First-principles data

Calculations on TaPd2Ni [No. 123] with HSE12s yield a density of states within about 0.2 eV of the Fermi level of 0.588 states/eV per atom, a spin polarisation near the Fermi level of 87.39 % and a largest spin moment on one atom of 0.595 μB.
Calculations on Ti3NbMoSi3 [No. 99] (on the lattice of Ti3NbMoAl3) with DFT-PBEsol yield a density of states within about 0.2 eV of the Fermi level of 0.739 states/eV per atom, a spin polarisation near the Fermi level of -6.24 % and a largest spin moment on one atom of 0.378 μB.
Calculations on PbSn [No. 166] with hybrid DFT (HSE06) yield a density of states within about 0.2 eV of the Fermi level of 0.130 states/eV per atom.
With OFR2, we obtain for YScCd [No. 107] a density of states within about 0.2 eV of the Fermi level of 1.638 states/eV per atom and a mean Fermi velocity of 1.896 10⁵ m/s.
With optB88-vdW, we obtain for ScZr2Al [No. 139] a density of states within about 0.2 eV of the Fermi level of 1.037 states/eV per atom and a mean Fermi velocity of 3.360 10⁵ m/s.
Calculations on ZrGeSb [No. 129] (-1% uniaxial strain along [001]) with OFR2 yield a density of states within about 0.2 eV of the Fermi level of 0.333 states/eV per atom, an energy relative to the unstrained cell of 1.214 meV/atom and a uniaxial stress, positive in tension of -1.976 GPa.
Calculations on stannite Cu2MnSnS4 [I-42m] (+1% biaxial strain in the (110) plane) with DFT-PBEsol yield a density of states within about 0.2 eV of the Fermi level of 0.158 states/eV per atom, a spin polarisation near the Fermi level of 26.49 %, a largest spin moment on one atom of 3.949 μB, an energy relative to the unstrained cell of 1.482 meV/atom and a mean in-plane stress, positive in tension of 1.212 GPa. When unstrained Cu2MnSnS4 (I-42m) is measured, the ordered moment is 4.28 μB (single crystal, for Mn, 2 K, single-crystal neutron diffraction).
Calculations on Mn3Rh [No. 221] (+2.25% biaxial strain in the (001) plane, other dimensions held) with DFT-PBEsol (remark: doubtful) yield a density of states within about 0.2 eV of the Fermi level of 0.870 states/eV per atom, a mean Fermi velocity of 3.705 10⁵ m/s, a spin polarisation near the Fermi level of -17.49 %, a largest spin moment on one atom of 2.426 μB, an energy relative to the unstrained cell of -102.2 meV/atom and a mean in-plane stress, positive in tension of -0.509 GPa. Measurements on unstrained Mn3Rh (phase not stated) find an ordered moment of 3.6 μB (for Mn, 77 K, neutron diffraction).
Calculations on WV5N3 [No. 156] with DFT (r2SCAN) yield a density of states within about 0.2 eV of the Fermi level of 0.641 states/eV per atom.
Calculations on Cu5Al3 [No. 65] (on the lattice of Ag5Al3) with LDA (VWN) yield a density of states within about 0.2 eV of the Fermi level of 0.283 states/eV per atom.
Calculations on CaInAlGe2 [No. 156] (on the lattice of SrInAlGe2) with DFT-PBEsol yield a density of states within about 0.2 eV of the Fermi level of 0.125 states/eV per atom.
Calculations on Nb3Ni [No. 223] (on the lattice of Nb3Pt) with DFT (r2SCAN) yield a density of states within about 0.2 eV of the Fermi level of 1.091 states/eV per atom and a largest spin moment on one atom of 0.000 μB.
Calculations on LuAg2In [Fm-3m] (on the lattice of ScAg2In) with WC yield a density of states within about 0.2 eV of the Fermi level of 0.331 states/eV per atom and a mean Fermi velocity of 7.734 10⁵ m/s.
With DFT (r2SCAN), we obtain for Ba2CrO4 [No. 139] a density of states within about 0.2 eV of the Fermi level of 0.495 states/eV per atom, a spin polarisation near the Fermi level of 100 % and a largest spin moment on one atom of 1.847 μB.
With DFT (LDA), we obtain for Sc2NiGa3 [P3m1] a density of states within about 0.2 eV of the Fermi level of 0.624 states/eV per atom.
Calculations on Ta2W2Ru [No. 12] with DFT-PBEsol yield a density of states within about 0.2 eV of the Fermi level of 0.726 states/eV per atom, a shear modulus (Hill average) of 117.0 GPa, a Young's modulus (Hill average) of 307.4 GPa, a Poisson's ratio (Hill average) of 0.313, a longitudinal speed of sound in a polycrystal of 4.985 km/s and a transverse speed of sound in a polycrystal of 2.599 km/s.
Calculations on BaPt3Ga2 [No. 191] with hybrid DFT (HSE06) (remark: doubtful) yield a density of states within about 0.2 eV of the Fermi level of 0.300 states/eV per atom.
With DFT-PBEsol, we obtain for La2PdGa [P4/mmm] a density of states within about 0.2 eV of the Fermi level of 0.659 states/eV per atom, a mean Fermi velocity of 3.694 10⁵ m/s, a shear modulus (Hill average) of 18.63 GPa, a Young's modulus (Hill average) of 51.17 GPa, an elastic constant C11 of 93.49 GPa and an elastic constant C12 of 48.88 GPa.
With DFT (r2SCAN), we obtain for Ti3MoSi2 [P-3m1] (on the lattice of Ti3MoAl2) a density of states within about 0.2 eV of the Fermi level of 0.732 states/eV per atom, a Drude plasma energy (mean over directions) of 3.333 eV, a Drude plasma energy (in the basal plane) of 2.909 eV, a Drude plasma energy (along c) of 4.051 eV, a resistivity times mean free path, ρλ (mean over directions) of 14.23 10⁻¹⁶ Ω m² and a resistivity times mean free path, ρλ (in the basal plane) of 17.59 10⁻¹⁶ Ω m².
With DFT (LDA), we obtain for NbRuNiAl [No. 99] a density of states within about 0.2 eV of the Fermi level of 0.882 states/eV per atom and a mean Fermi velocity of 3.242 10⁵ m/s.
Calculations on Y2ZrScP2 [No. 71] (+1.6% biaxial strain in the (001) plane) with hybrid DFT (HSE06) yield a density of states within about 0.2 eV of the Fermi level of 0.826 states/eV per atom, an energy relative to the unstrained cell of 5.301 meV/atom and a mean in-plane stress, positive in tension of 2.377 GPa.
With BEEF-vdW, we obtain for NbGe2 [I4/mmm] a density of states within about 0.2 eV of the Fermi level of 0.324 states/eV per atom and a mean Fermi velocity of 6.703 10⁵ m/s.
Calculations on TaW2N3 [P4/mmm] with WC yield a density of states within about 0.2 eV of the Fermi level of 0.234 states/eV per atom, a shear modulus (Hill average) of 212.7 GPa, a Young's modulus (Hill average) of 530.8 GPa, an elastic constant C11 of 765.8 GPa, an elastic constant C12 of 123.2 GPa and an elastic constant C13 of 151.2 GPa.
With DFT (LDA), we obtain for Nb2Ga [P-62m] (on the lattice of Nb2Si) a density of states within about 0.2 eV of the Fermi level of 0.657 states/eV per atom.